{"formula": "CoCuAl₂", "sg": "P4/mmm", "xc": "DFT (PBE)", "remark": "doubtful: it includes the strain energy of another functional's geometry", "enthalpy of formation [eV/atom]": -0.4}
{"formula": "WZr₃SeTe₇", "sg": "Pm", "xc": "PET-MAD-S 1.6 (machine-learned potential)", "remark": "doubtful: it includes the strain energy of another functional's geometry", "enthalpy of formation [eV/atom]": -0.8}
{"formula": "PtGe", "sg": "P6₃mc", "experimental value": "PtGe (phase not stated): band gap 0 eV (a metal, no gap)", "xc": "DFT-LDA", "calculated electronic band gap [eV]": 0.0}
{"formula": "Na₂GeO₂", "sg": "P2₁2₁2₁", "xc": "DFT (PBEsol)", "electron effective mass m* [m_e]": 1.44}
{"formula": "bracewellite (HCrO₂)", "xc": "PBE+U", "highest spin moment of any atom [μ_B]": 2.905}
{"formula": "In2GaSb3", "sg": "C222", "xc": "PBE+D3", "energy per atom referenced to the I-4m2 atomic arrangement [meV per atom]": -2.929}
{"formula": "thortveitite-type In₂Si₂O₇", "xc": "SCAN", "electron effective mass m* [m_e]": 0.37}
{"formula": "HfSSe", "sg": "P2/m", "case": "-0.5% uniaxial strain along [001]", "xc": "rev-vdW-DF2", "strain-induced change in total energy [meV per atom]": 0.224, "uniaxial stress σ (positive in tension) [GPa]": -0.625}
{"formula": "SnSi₃", "sg": "Fmm2", "case": "-0.75% biaxial strain in the (010) plane", "xc": "GFN1-xTB (tight binding)", "wavenumber of the lowest-lying optical phonon at the Brillouin zone centre (negative if imaginary) [1/cm]": 71.22}
{"formula": "ZrSn2PtSe8", "sg": "C2/m", "xc": "DFT (r2SCAN)", "enthalpy of formation [eV/atom]": -0.7}
{"formula": "GaTaCSn", "sg": "P3m1", "case": "at 1.5 GPa", "xc": "DFT (r2SCAN)", "electronic density of states near the Fermi level (within about 0.2 eV) [states/eV per atom]": 0.458}
{"formula": "B2 RuAl", "case": "-0.5% biaxial strain in the (111) plane", "experimental value": "unstrained RuAl (Pm-3m): band gap 0 eV (metallic, no gap)", "xc": "DFT (PBE)", "calculated electronic band gap [eV]": 0.0}
{"formula": "Y₂Ga₃AlN₆", "sg": "P3m1", "case": "on the lattice of Sc2Ga3AlN6", "xc": "DFT (PBEsol)", "hole eff. mass (directional harmonic avg.) [m_e]": 0.700}
{"formula": "brannerite CdV₂O₆", "case": "+1% biaxial strain in the (010) plane", "experimental value": "CdV2O6 (C2/m): a = 9.37, c = 6.955 Å (powder X-ray diffraction, on the paper's own axes); unstrained CdV2O6 (C2/m): density 4280 kg/m³", "xc": "DFT (PBEsol)", "unit cell dimension a [Å]": 9.471, "unit-cell edge length b [Å]": 3.518, "c lattice constant [Å]": 7.020, "density ρ [g/cm³]": 4.795, "⟨dNN⟩ [Å]": 1.781, "shortest bond length from V to its first coordination sphere [Å]": 1.677}
{"formula": "W₂MoO₉", "sg": "Cmmm", "case": "-1.5% uniaxial strain along [010]", "xc": "vdW-DF2", "remark": "doubtful: the gap is so narrow that the bands may be inverted", "electron effective mass m* [m_e]": 0.23}
{"formula": "RbBa₄Sb₃O", "sg": "I4/mcm", "case": "+2% biaxial strain in the (001) plane", "xc": "DFT (PBE)", "strain-induced change in total energy [meV per atom]": 4.114, "average in-plane normal stress (+ tensile, − compressive) [GPa]": 0.879}
{"formula": "PbBr₂", "sg": "P4₂/mnm", "experimental value": "PbBr2 (Pnma): volume 30.34 Å³/atom (diffraction)", "xc": "MACE-MPA-0+D3(BJ) (machine-learned potential)", "average volume per atom [Å^3/atom]": 38}
{"formula": "FeNiO₂", "sg": "C2/m", "case": "-1% biaxial strain in the (100) plane", "xc": "MACE-MPA-0 (machine-learned potential)", "remark": "doubtful", "strain-induced change in total energy [meV per atom]": 1.882, "average in-plane normal stress (+ tensile, − compressive) [GPa]": -2.978}
{"formula": "CoPdGeSi", "sg": "Pm", "xc": "DFT (PBE)", "enthalpy of formation [eV/atom]": -0.4}
{"formula": "MgCd₂HgTe₄", "sg": "Cm", "case": "+2.4% uniaxial strain along [001], other dimensions held", "xc": "r²SCAN+rVV10", "calculated electronic band gap [eV]": 1.1}
{"formula": "Pb2BiTaO6", "sg": "Amm2", "xc": "DFT (PBEsol)", "hole eff. mass (directional harmonic avg.) [m_e]": 0.594}
{"formula": "LuF₃", "sg": "P-3m1", "xc": "DFT-LDA", "calculated Eg (direct) [eV]": 6.487}
{"formula": "SnGeSi₂O₈", "sg": "Imm2", "xc": "rigid-ion Morse (force field)", "remark": "without LO-TO splitting", "highest phonon wavenumber at q = 0 (without LO–TO splitting) [1/cm]": 1025}
{"formula": "Al₂AsSb", "sg": "P3m1", "xc": "hybrid DFT (HSE06)", "calculated electronic band gap [eV]": 1.0}
{"formula": "h-BN", "xc": "DFT-LDA", "remark": "doubtful", "hole eff. mass (directional harmonic avg.) [m_e]": 0.869}
{"formula": "LiFeH₄", "sg": "Cmmm", "xc": "WC", "electronic density of states near the Fermi level (within about 0.2 eV) [states/eV per atom]": 0.429, "DOS spin polarization near EF [%]": -85.28, "highest spin moment of any atom [μ_B]": 1.707}
{"formula": "SnGe₅N₈", "sg": "R-3m", "xc": "DFT (PBE)", "average volume per atom [Å^3/atom]": 11}
{"formula": "TaNbC₂", "sg": "R-3m", "xc": "TPSS", "remark": "doubtful: it includes the strain energy of another functional's geometry", "enthalpy of formation [eV/atom]": -0.7}
{"formula": "CSi₉", "sg": "R3m", "xc": "RPBE", "remark": "doubtful: it includes the strain energy of another functional's geometry", "enthalpy of formation [eV/atom]": 0.2}
{"formula": "monoclinic AlNbO₄", "sg": "C2/m", "case": "+2.4% uniaxial strain along [100], other dimensions held", "xc": "revPBE", "strain-induced change in total energy [meV per atom]": 5.476, "uniaxial stress σ (positive in tension) [GPa]": 5.777}
{"formula": "RuCo", "sg": "P2/m", "xc": "DFT-LDA", "total magnetic moment per atom [μB/atom]": 0.0}
{"formula": "LiBiO₃", "sg": "R-3c", "xc": "DFT (PBE)", "remark": "without LO-TO splitting", "highest phonon wavenumber at q = 0 (without LO–TO splitting) [1/cm]": 585}